Formula & Space group & System & experiment & Functional & Remark & Result \\
\hline
trigonal Zr$_4$CSb$_2$As & P-3m1 & (11-20) face, 5.4 Å thick layer & - & HSE06 hybrid DFT & - & electron work function 3.98 eV \\
hexagonal V$_4$InC$_2$Sb & P-6m2 & point defect $\mathrm{W_{V}}$ (site 2 of 2), 1 out of 16 & - & r2SCAN meta-GGA & - & electronic DOS in a window of about ±0.4 eV centered on the Fermi energy 0.742 states/eV per atom \\
orthorhombic TaCl$_3$Br & Immm & point defect $\mathrm{S_{Br}}$, 1 out of 8 & - & rVV10 & - & net spin magnetic moment per cell 1 μB; maximum site-projected spin moment 0.265 μB \\
monoclinic RbCuTe$_3$ & C2/c & - & - & DFT (PBEsol) & - & lowest zone-centre optic mode frequency (negative when imaginary) 19.75 cm⁻¹ \\
Y6NiSi2 & P-62m & - & - & MACE-MPA-0 (machine-learned potential) & - & atomic volume 24.5 Å³ per atom \\
triclinic CaGe$_2$O$_5$ & - & point defect $\mathrm{Re_{Ca}}$, 1 out of 4 & - & PBEsol0 & - & calculated widest band gap in the vicinity of the Fermi level 2.073 eV; calculated HOMO-LUMO gap 1.111 eV; net spin magnetic moment per cell 3 μB; maximum site-projected spin moment 1.763 μB \\
cubic HfAuCuZn & F-43m & (110) face, 8.9 Å thick layer & - & MVS & - & electron work function 4.35 eV \\
monoclinic TlAlI$_4$ & P2$_1$/c & point defect $\mathrm{Cu_{i}}^{0}$, 24 atoms per supercell, pure elements as reference & - & r2SCAN meta-GGA & - & formation energy E$_f$ 2.21 eV \\
Mg2MoPd9 & P4/mmm & Cd substituting for Mg, 1 in 8 & - & HSE06 hybrid DFT & - & electronic DOS in a window of about ±0.4 eV centered on the Fermi energy 0.445 states/eV per atom \\
monoclinic AuCu$_2$In$_4$ & C2/m & (100) face, 10.7 Å thick layer & - & HSE06 hybrid DFT & doubtful: it includes the strain energy of another functional's geometry & γ$_{surf}$ 0.87 J/m^2 \\
tetragonal BeInAlSe$_4$ & I-4 & point defect $\mathrm{Si_{In}}$, 1 out of 8 & - & r2SCAN meta-GGA & - & unit cell dimension a 5.621 Å; c 10.69 Å; ⟨d$_{NN}$⟩ (dopant site, 4-fold coordination) 2.360 Å; ΔV$_{atom}$/V$_{atom}$ -0.537 % \\
monoclinic Cs$_2$PaF$_7$ & C2/c & - & a = 14.937, b = 7.27, c = 8.266 Å (X-ray diffraction, on the paper's own axes) & DFT (PBEsol) & - & unit cell dimension a 14.39 Å; b lattice parameter 7.254 Å; c 8.295 Å \\
tetragonal Fe$_6$Co$_2$N & I4/mmm & (101) face, 16.5 Å thick layer & - & r2SCAN meta-GGA & - & ⟨d$_{NN}$⟩ 2.044 Å; extent of the slab's atomic coordinates along the surface normal 15.35 Å; minimum nearest-neighbour distance 1.820 Å \\
rhombohedral BaAuZnIn & R3m & - & - & PET-MAD-S 1.6 (machine-learned potential) & - & Hill-averaged shear modulus G$_H$ 21.15 GPa; VRH Young's modulus 55.44 GPa; stiffness matrix element C11 88.80 GPa; stiffness matrix element C12 43.04 GPa; stiffness matrix element C13 30.11 GPa; stiffness matrix element C33 64.83 GPa \\
hexagonal ZrNiAl & P-62m & point defect $\mathrm{Au_{Ni}}$ (6-fold site), Au doping level: 11.1% & - & DFT (PBEsol) & - & electronic DOS in a window of about ±0.4 eV centered on the Fermi energy 0.576 states/eV per atom \\
LaGa2Al4 & Cmmm & (100) surface, 4.2 Å film & - & HSE06 hybrid DFT & doubtful & electronic DOS in a window of about ±0.2 eV centered on the Fermi energy 0.314 states/eV per atom \\